As measured, Rh2Th (P63/mmc) at ambient pressure has a volume of 18.09 Å³/atom (diffraction). With r2SCAN meta-GGA, we obtain for hexagonal Rh2Th (P63/mmc) (under an applied pressure of 1.5 GPa) a volume per atom of 18.7 Å3/atom.

Calculations on Ge3Si3N8 (R3) (+1% biaxial strain in the (0001) plane, other dimensions held) with DFT (PBE) yield a mean biaxial stress (tension positive) of 5.244 GPa.

Calculations on orthorhombic ordered Ga0.5Al0.5As (Pmc21) with DFT (PBEsol) yield a bulk modulus B_0 of 71 GPa.

Experimentally, Ag0.5Au0.5 (alloy, Fm-3m) has a formation enthalpy of -0.0412 eV/atom (solid solution). With DFT (PBE), we obtain for rhombohedral AgAu (R-3m) an E_f of -0.05 eV/atom.

Calculations on orthorhombic Sn8AuPd (C222) (+2% biaxial strain in (001), no Poisson relaxation) with DFT (PBEsol) yield a density of states within about 0.2 eV of the Fermi energy of 0.453 states/eV per atom.

With DFT (PBE), we obtain for InGaS3 (R3c) (+4.5% shear strain between [11-20] and [1-100]) a strain energy per atom of 2.875 meV per atom and a stress in shear of 0.975 GPa.

Calculations on cubic Laves phase Ir2Ca with vdW-DF2 yield a volume per atom of 19.7 Å3/atom.

Calculations on beta-Si3N4 (P63/m) with LAK yield a directional harmonic mean hole mass ⟨1/m_h*⟩⁻¹ of 1.037 m₀.

Calculations on tetragonal ScLiBa2O4 (P4/mmm) with RPBE yield an electron band mass of 0.54 m₀.

With DFT-LDA, we obtain for cubic Na3OCl (Pm-3m) (+2% biaxial strain in (001), no Poisson relaxation) a lowest Γ-point phonon frequency excluding acoustic modes (imaginary reported as negative) of 64.04 1/cm, an average ε_∞ of 2.976, a direction-averaged n(0) of 1.725 and a refractive index difference n_e − n_o of -0.004.

With PBEsol0, we obtain for In3Ga3PAs5 (Pmm2) (-0.75% uniaxial strain along [001]) a computed minimum direct energy gap of 1.546 eV.

In experiments on SnMgN2 (alloy, Fm-3m), the band gap is 2.3 eV. Calculations on rhombohedral SnMgN2 (R3m) with HSE06 hybrid DFT yield a computed band gap of 0.61 eV.

With DFT-LDA, we obtain for monoclinic PbGeO2 (Cm) (under an applied pressure of 0.5 GPa) an electron band mass of 0.46 m₀.

Calculations on rhombohedral Al2AgPd4Li (R-3m) with DFT (PBEsol) yield a unit-cell edge length a of 4.280 Å, a cell length c of 21.26 Å, a mass density of 8.780 g/cc and a mean nearest-neighbour (NN) spacing of 2.562 Å.

With PET-OMat-S (machine-learned potential), we obtain for trigonal HfBaCs2S4 (P-3m1) a lowest Γ-point phonon frequency excluding acoustic modes (imaginary reported as negative) of 21.90 1/cm.

Calculations on ScCr2 (P63/mmc) with SCAN yield a density of states within about 0.4 eV of the Fermi energy of 1.360 states/eV per atom.

With HSE06 hybrid DFT, we obtain for tetragonal TiSnPb2O6 (P4/mmm) a computed minimum direct energy gap of 3.025 eV.

Calculations on a 2D sheet of NbSe2 with DFT-LDA yield a vacuum work function of 5.16 eV.

With DFT (PBE), we obtain for cubic Al2CoIr (Fm-3m) (+2% uniaxial deformation along [111], cell otherwise fixed) a density of states within about 0.2 eV of the Fermi energy of 0.403 states/eV per atom and a mean magnitude of the group velocity on the Fermi surface of 3.496 10⁵ m/s.

With r2SCAN meta-GGA, we obtain for triclinic TiGe2S2O4 (P1) a volume per atom of 17.8 Å3/atom.

With r²SCAN+rVV10, we obtain for Ta4Nb4As3P5 (Pm) (+1.6% uniaxial strain along [100]) a density of states within about 0.4 eV of the Fermi energy of 0.205 states/eV per atom.

Calculations on trigonal NbSi2C3 (P3m1) ((11-20) biaxial strain, ε = -3.6%) with DFT (PBE) yield a volume per atom of 11.2 Å3/atom.

Calculations on rhombohedral NiCo4Fe5 (R-3m) with MACE-MPA-0 (machine-learned potential) yield a bulk modulus B_0 of 199 GPa.

Calculations on triclinic SiPCl (P1) (+0.8% uniaxial strain parallel to [001]) with PBE+D3(BJ) (remark: doubtful: it relaxed to a cell whose proportions differ from the given one's by over 8%) yield a directional harmonic mean hole mass ⟨1/m_h*⟩⁻¹ of 0.361 m₀, a strain energy per atom of 0.445 meV per atom and a stress along the uniaxial loading direction (positive for tension) of 0.727 GPa.

With revTPSS, we obtain for tetragonal Ru2NbTi (P4/mmm) (remark: doubtful: it includes the strain energy of another functional's geometry) an E_f of -0.47 eV/atom.

With DFT (PBE), we obtain for Sc3AlN4 (R-3m) (remark: doubtful: the gap is so narrow that the bands may be inverted) a directional harmonic mean hole mass ⟨1/m_h*⟩⁻¹ of 0.414 m₀.

With EAM (force field), we obtain for monoclinic Al2CuAg (P2/m) ((001) biaxial strain, ε = -1.2%) (remark: doubtful: it relaxed to a cell whose proportions differ from the given one's by over 8%) a strain energy per atom of 3.016 meV per atom and a mean biaxial stress (tension positive) of -2.634 GPa.

Calculations on trigonal MgCd2SeTe2 (P3m1) ((0001) biaxial strain, ε = +1%) with SevenNet-l3i5+D3(BJ) (machine-learned potential) yield a volume per atom of 32.3 Å3/atom.

Experimentally, LiNbO3 (hexagonal, R3c) has a formation enthalpy of -1365.2 kJ/mol (298 K). With DFT-LDA, we obtain for LiNbO3 (C2/m) an E_f of -2.89 eV/atom.

When unstrained Fe0.5Ni0.5 (alloy, Fm-3m) is measured, the saturation moment per atom is 1.65 μB (magnetisation). With PW91, we obtain for L10 NiFe (P4/mmm) (+1% biaxial strain in the (001) plane, other dimensions held) a magnetic moment per atom of 1.64 Bohr magnetons per atom.

In the lab, PbLi8O6 (R-3) shows a = 5.543, c = 15.63 Å (diffraction). Calculations on rhombohedral PbLi8O6 (R-3) with DFT (PBEsol) yield a unit-cell edge length a of 5.535 Å, a cell length c of 15.64 Å, a mass density of 4.305 g/cc, a mean nearest-neighbour (NN) spacing of 1.930 Å, a smallest first-neighbour distance of oxygen of 1.875 Å and a longest O–neighbour distance in the first coordination sphere of 2.199 Å.

Experiment gives Ga2O3 (monoclinic beta, C2/m) a band gap of 4.56 eV (ceramic, UV-vis absorption). Calculations on CaIrO3-type Ga2O3 (Cmcm) with HSE06@PBE yield a computed band gap of 3.06 eV.